Computed values

[r²SCAN] Ca2CuO3 (Immm): spin moment at the Cu site = 0.47 μ_B; vs expt.: ordered moment 0.09 μB (quasi one-dimensional corner-sharing Cu-O chain structure, single crystal, for Cu, zero-field muon spin relaxation)
[SCAN] monoclinic CuO: spin moment at the Cu site = 0.62 μ_B; vs expt.: ordered moment 0.64 μB (for Cu)
[RPBE] trippkeite (As2CuO4) (remark: it relaxed far from the starting structure): spin moment at the Cu site = 0.59 μ_B
[vdW-DF3-opt2] Ba2CuO6Te (C2/m): spin moment at the Cu site = 0.52 μ_B
[PBEsol] monoclinic CuF2 (P21/c): spin moment at the Cu site = 0.59 μ_B; vs expt.: ordered moment 0.75 μB (for Cu, at 1.9 K, by neutron diffraction, on a powder)
[revPBE+D3] haydeeite (Cl2Cu3H6MgO6): spin moment at the Cu site = 0.62 μ_B
[rev-vdW-DF2] Cu2O5S (C2/m): spin moment at the Cu site = 0.49 μ_B; vs expt.: ordered moment 0.86 μB (monoclinic dolerophanite, for Cu, 1.5 K, neutron powder diffraction)
[revPBE] copper metaborate B2CuO4: spin moment at the Cu site = 0.64 μ_B